DFT-PBEsol predicts that Ta2Zr2CN (P2/m, #10) (remark: without LO-TO splitting) has an ω_max(Γ) of 647 cm^-1.
DFT-PBEsol predicts that γ'-molybdenum monocarbide (same cell size and shape as MoN) (remark: without LO-TO splitting) has an ω_max(Γ) of 751 cm^-1.
rVV10 predicts that Ge2PtS6 (C2/m) (remark: without LO-TO splitting) has an ω_max(Γ) of 338 cm^-1.
DFT-HSE06 predicts that CoFe2 (I4/mmm, #139) (remark: without LO-TO splitting) has an ω_max(Γ) of 319 cm^-1.
DFT-PBEsol gives Cs2Ga2BrCl5 (P1) (+1% biaxial strain in the (001) plane) (remark: without LO-TO splitting) an ω_max(Γ) of 355 cm^-1.
HISS gives ScCaBa2Sb2 (P-4m2, #115) (remark: without LO-TO splitting) an ω_max(Γ) of 222 cm^-1.
PBEsol+U predicts that ordered Zn0.5Cd0.5O (P4/mmm, #123) (under uniaxial strain of +3.6% in the [001] direction, other dimensions fixed) (remark: without LO-TO splitting) has an ω_max(Γ) of 436 cm^-1.
DFT-HSE06 predicts that InNi2Sc (Fm-3m, #225) (remark: without LO-TO splitting) has an ω_max(Γ) of 240 cm^-1.
DFT-HSE06 gives CdZn4SeTe4 (R3m) (+2.4% biaxial strain in the (10-10) plane, other dimensions held) (remark: without LO-TO splitting) an ω_max(Γ) of 206 cm^-1.
r²SCAN+D3(BJ) gives Mg2Hg2SSe3 (P3m1) (remark: without LO-TO splitting) an ω_max(Γ) of 357 cm^-1.
DFT-r2SCAN predicts that InRuSr2O6 (Fm-3m, #225) (same cell size and shape as Sr2RuAlO6) (remark: without LO-TO splitting) has an ω_max(Γ) of 1023 cm^-1.
rVV10 predicts that GeBi4Te7 (P-3m1, #164) ((0001)-plane biaxial strain: -1%) (remark: without LO-TO splitting) has an ω_max(Γ) of 142 cm^-1.
EAM (force field) gives B2 TiAl (Pm-3m) (remark: without LO-TO splitting) an ω_max(Γ) of 245 cm^-1.
DFT-HSE06 predicts that AgSc (Cmcm, #63) (remark: without LO-TO splitting) has an ω_max(Γ) of 205 cm^-1.
PET-OMAD-S (machine-learned potential) gives Sn4Cu2In (R-3m, #166) ((11-20)-plane biaxial strain: -1%) (remark: without LO-TO splitting) an ω_max(Γ) of 165 cm^-1.
DFT-r2SCAN gives AlCuIr2 (Fm-3m, #225) (remark: without LO-TO splitting) an ω_max(Γ) of 325 cm^-1.
DFT-PBEsol gives Au2Ga2Te3Se (C2) (-3.6% biaxial strain in the (001) plane) (remark: without LO-TO splitting) an ω_max(Γ) of 230 cm^-1.
DFT-r2SCAN predicts that β-lead(IV) oxide ((100)-plane biaxial strain: -2.4%) (remark: without LO-TO splitting) has an ω_max(Γ) of 645 cm^-1. In experiments on unstrained PbO2 (P42/mnm), the highest zone-centre phonon is 653 cm⁻¹ (Raman).
SevenNet-0 (machine-learned potential) predicts that CoRuVSi3 (R3m, #160) ((0001) plane strained biaxially by +2%, remaining dimensions unchanged) (remark: without LO-TO splitting) has an ω_max(Γ) of 297 cm^-1.
DFT-r2SCAN predicts that InCu5 (C2/m, #12) ((001)-plane biaxial strain: +3%) (remark: without LO-TO splitting) has an ω_max(Γ) of 234 cm^-1.
DFT-HSE06 predicts that ordered In0.75Al0.25Sb0.5As0.5 (C2, #5) (under 0.5 GPa) (remark: without LO-TO splitting) has an ω_max(Γ) of 339 cm^-1.
DFT-r2SCAN predicts that SnPdRhHf (F-43m, #216) (same cell size and shape as HfRhNiSn) (remark: without LO-TO splitting) has an ω_max(Γ) of 180 cm^-1.
DFT-PBEsol predicts that Sn2InPtBa (Imm2, #44) ((001) plane strained biaxially by +1.6%, remaining dimensions unchanged) (remark: without LO-TO splitting) has an ω_max(Γ) of 170 cm^-1.
r²SCAN+D3(BJ) predicts that ordered In0.5Ga0.5Se (P3m1, #156) (under 2 GPa) (remark: without LO-TO splitting) has an ω_max(Γ) of 279 cm^-1.